## BAl₂P₂As (P3m1)
rSCAN results
theoretical band gap: 1.31 eV

## MoGeSi (Fdd2)
SCAN results
theoretical band gap: 0.00 eV

## LaAl₂Ga₂ (P3̄m1)
DFT (PBE) results
theoretical band gap: 0.00 eV

## Cd3SnTe4 (P4/mmm)
revPBE results
theoretical band gap: 0.00 eV

## B₃NP₂ (Imm2)
revPBE results
theoretical band gap: 0.71 eV

## AlSb (F-43m), +1.5% uniaxial strain along [110]
GW (G₀W₀@PBE) results
theoretical band gap: 1.58 eV
experiment: unstrained AlSb (F-43m): band gap 1.62 eV (300 K)

## Ga₂AlP₂Sb (I4̄m2)
DFT (LDA) results
theoretical band gap: 0.55 eV

## GaBPSb (P3m1), +1.5% biaxial strain in the (0001) plane
PBE0@PBE results
theoretical band gap: 1.89 eV

## rock-salt SrS (Fm-3m)
GW (G₀W₀@LDA) results
theoretical band gap: 4.04 eV
experiment: band gap 4.1 eV

## B1 BaSe, at 4 GPa
GW (G₀W₀@PBEsol) results
theoretical band gap: 2.85 eV
experiment: BaSe (Fm-3m) at ambient pressure: band gap 3.6 eV

## BeTe (F4̄3m), +1.6% biaxial strain in the (001) plane, other dimensions held
GW (G₀W₀@PBE) results
theoretical band gap: 2.72 eV
experiment: unstrained BeTe (F-43m): band gap 2.8 eV

## 9R Li (R-3m)
DFT (LDA) results
theoretical band gap: 0.00 eV
experiment: band gap 0 eV (a metal, no gap)

## InAl2As3 (P3m1), on the lattice of GaAl2As3
DFT (LDA) results
theoretical band gap: 0.90 eV

## CaAl₆ (Pm3̄m)
DFT (LDA) results
theoretical band gap: 0.00 eV

## defect chalcopyrite ZnGa2S4 (I-4)
PBEsol+D3(BJ) results
theoretical band gap: 2.37 eV

## wurtzite ZnTe (P6₃mc), -1.2% biaxial strain in the (0001) plane
AM05 results
theoretical band gap: 1.31 eV
experiment: ZnTe (P63mc): band gap 2.3 eV (nanostructure, micro-photoluminescence of single nanowires at room temperature)

## antifluorite Na2Se (Fm-3m), -1.5% uniaxial strain along [001]
DFT (PBEsol) results
theoretical band gap: 2.01 eV

## YTiGa (P4/nmm)
WC results
theoretical band gap: 0.00 eV

## Ge, at 3 GPa
DFT (PBE) results
theoretical band gap: 0.00 eV

## Al2SbP (P-4m2)
GW (G₀W₀@PBE) results
theoretical band gap: 1.16 eV

## BaAu₂ (P6/mmm)
RPBE results
theoretical band gap: 0.00 eV

## galena (PbS), at 1 GPa
GW (G₀W₀@PBEsol) results
theoretical band gap: 0.54 eV
experiment: PbS (Fm-3m) at ambient pressure: band gap 0.41 eV (direct)

## cubic AlP
HSE06@PBE results
theoretical band gap: 2.30 eV
experiment: band gap 2.45 eV (zincblende, 298 K, indirect)

## ordered Si₀.₅Sn₀.₅ (P6₃mc), +2.25% biaxial strain in the (0001) plane, other dimensions held
DFT (r2SCAN) results
remark: doubtful: the gap is so narrow that the bands may be crossed or inverted
theoretical band gap: 0.14 eV